SnI2 (C2/m): calculated and measured properties

Formation energy
- calculated, optB86b-vdW: -0.493 eV/atom
- calculated, r2SCAN+rVV10: -0.519 eV/atom
- measured: -144 kJ/mol, or -0.497 eV/atom (formation enthalpy, monoclinic)
- measured: -143.5 kJ/mol, or -0.4958 eV/atom (formation enthalpy, 298 K)

Density
- calculated, optB86b-vdW: 5.01 g/cm³
- calculated, r2SCAN+rVV10: 5.376 g/cm³
- measured: 5.28 g/cm³ (monoclinic)
- measured: 5.285 g/cm³
- measured: 5.3 g/cm³
- measured: 5.29 g/cm³ (monoclinic, 293 K)

Band gap
- calculated, r2SCAN+rVV10: 1.82 eV
- calculated, DFT-LDA: 1.19 eV
- calculated, optB86b-vdW: 1.45 eV
- calculated, HSE03: 2.01 eV
- calculated, r2SCAN meta-GGA: 1.85 eV
- calculated, GLLB-SC: 2.65 eV
- calculated, optB88-vdW: 1.56 eV
- calculated, BEEF-vdW: 1.83 eV
- calculated, RS-DDH+SOC: 2.06 eV
- calculated, HSE06 hybrid DFT: 2.17 eV
- calculated, rVV10: 1.50 eV
- measured: 2.4 eV
- measured: 2.57 eV (optical gap, the direct exciton band, at 13 K, by polarised reflectivity, on a single crystal)

Cohesive energy
- calculated, r2SCAN+rVV10: 2.64 eV/atom
- measured: 168 kcal/mol, or 2.43 eV per atom (298 K)
- measured: 2.27 eV per atom (heats of formation)